Calculations on spinel Sn$_3$N$_4$ in Fd-3m, #227 with LAK yield a calculated bandgap energy of 1.32 eV. Experimentally, Sn3N4 (Fd-3m) has a band gap of 1.6 eV (powder, soft X-ray absorption and emission spectroscopy).

Calculations on NbTaCs$_2$O$_6$ in P4/mmm, #123 with HSE06@PBE yield a calculated bandgap energy of 3.11 eV.

Calculations on PbZr$_2$SiO$_8$ in I-4m2, #119 (ε_[001] = +2.4%, uniaxial) with PBE0@PBE yield a calculated bandgap energy of 4.39 eV.

With PBE+D3, we obtain for AlInSe$_2$ in Cm, #8 ([100] axis strained by +2%, remaining dimensions unchanged) a calculated bandgap energy of 1.01 eV.

With mBJ, we obtain for BaY2Ta2O9 in I4/mmm (at 4 GPa) a calculated bandgap energy of 3.42 eV.

Calculations on CoAuAl3 in P3m1 (+2% uniaxial strain along [0001]) with GGA-PBE yield a calculated bandgap energy of 0.00 eV.

Calculations on CaZrPd2Pb in Cmmm (at 3 GPa) with rSCAN yield a calculated bandgap energy of 0.00 eV.

With GGA-PBE, we obtain for Al$_4$W in I4/m, #87 ((100) biaxial strain, ε = +1.2%) a calculated bandgap energy of 0.00 eV.